trippkeite CuAs₂O₄
functional: r2SCAN+rVV10
mean atomic volume: 14.4 Å^3/atom
measured: volume = 14.69 Å³/atom (diffraction)

CuScSnSe3 (Cmcm)
functional: r²SCAN
density: 5.85 g/cm³
E_hull (compound itself excluded from the hull): 49 meV/atom
cohesive energy: 4.10 eV per atom